First-principles data

When BiBaPO₆ (P312) is calculated with r²SCAN (remark: without LO-TO splitting), the highest zone-center phonon is 713 cm-1.

We ran vdW-DF2 on Bi₂SrBa₂ (P3̄m1) (remark: without LO-TO splitting) and found that its highest zone-center phonon is 96 cm-1.

When Al₄InNAs₄ (R3m) is calculated with PET-MAD-S 1.6 (machine-learned potential) (remark: without LO-TO splitting), the highest zone-center phonon is 703 cm-1.

We ran r²SCAN+D3(BJ) on ZrHfS₃Se (Pm) (+2% [001] uniaxial strain, lateral dimensions fixed) (remark: without LO-TO splitting) and found that its highest zone-center phonon is 315 cm-1.

We ran rVV10 on SiO₂ (Ibam) (at p = 6 GPa) (remark: doubtful: it relaxed to a cell whose proportions differ from the given one's by over 8%; without LO-TO splitting) and found that its highest zone-center phonon is 1009 cm-1. Experimentally, SiO2 (P42/mnm) at ambient pressure has a highest zone-centre phonon of 966.2 cm⁻¹ (Raman).

When D022 Pt₃V (I4/mmm) (uniaxial strain ε = +1.5% along [110]) is calculated with PBEsol (remark: without LO-TO splitting), the highest zone-center phonon is 182 cm-1.

We ran PBEsol on HfTi2O (Cmmm) (remark: without LO-TO splitting) and found that its highest zone-center phonon is 553 cm-1.

We ran r²SCAN on MoTaNb₂ (Pmmm) (at the lattice parameters of Nb₂WMo) (remark: without LO-TO splitting) and found that its highest zone-center phonon is 252 cm-1.

We ran PET-OMat-S (machine-learned potential) on Sn₂Pb₃SeTe₄ (R3̄m) (+1.6% equibiaxial strain in (112̄0), other strain components zero) (remark: without LO-TO splitting) and found that its highest zone-center phonon is 132 cm-1.

We ran LDA on Sn₃Ge₃Si₂ (P3m1) (remark: without LO-TO splitting) and found that its highest zone-center phonon is 445 cm-1.

When Cr4Pd (Fmmm) (on the lattice of V4Pd) is calculated with PBEsol (remark: without LO-TO splitting), the highest zone-center phonon is 255 cm-1.

When AlGa₄ScP₆ (P3m1) is calculated with HSE06 (remark: without LO-TO splitting), the highest zone-center phonon is 457 cm-1.

We ran HSE06 on IrTiAs (P6̄2m) (remark: without LO-TO splitting) and found that its highest zone-center phonon is 290 cm-1.

We ran PET-OMAD-S (machine-learned potential) on Bi₂RbKS₄ (C2) (remark: without LO-TO splitting) and found that its highest zone-center phonon is 274 cm-1.

When NbLi₃O₄ (I4/mmm) (at p = 4.5 GPa) is calculated with PBEsol (remark: without LO-TO splitting), the highest zone-center phonon is 695 cm-1.

When Cu₂BaSi (Pmmn) is calculated with SevenNet-l3i5 (machine-learned potential) (remark: without LO-TO splitting), the highest zone-center phonon is 329 cm-1.

When Ga₂ZnMgSr (I4̄m2) is calculated with vdW-DF-cx (remark: without LO-TO splitting), the highest zone-center phonon is 264 cm-1.

We ran r²SCAN on Ba3In4O9 (R3) (remark: without LO-TO splitting) and found that its highest zone-center phonon is 674 cm-1.

When rhombohedral graphite (C) is calculated with rev-vdW-DF2 (remark: doubtful: the k-mesh, or the interpolation on it, may be too coarse; without LO-TO splitting), the highest zone-center phonon is 1562 cm-1. In the lab, C (diamond, Fd-3m) shows a highest zone-centre phonon of 1332 cm⁻¹ (single crystal, Raman).

When Ga₂Ti₅ZrN₂ (Amm2) is calculated with PET-MAD-S 1.6 (machine-learned potential) (remark: without LO-TO splitting), the highest zone-center phonon is 555 cm-1.

We ran r²SCAN on CuLi₄NBrCl (Imm2) ((010)-plane biaxial strain: +0.5%) (remark: without LO-TO splitting) and found that its highest zone-center phonon is 743 cm-1.

When RhW (P4/mmm) is calculated with LDA (remark: without LO-TO splitting), the highest zone-center phonon is 192 cm-1.

When Bi₂S₃ (P2₁/m) is calculated with PBEsol (remark: without LO-TO splitting), the highest zone-center phonon is 261 cm-1.

When Al₇As₂Sb₅ (R3m) (uniaxial strain ε = -2% along [112̄0]) is calculated with HSE06 (remark: without LO-TO splitting), the highest zone-center phonon is 373 cm-1.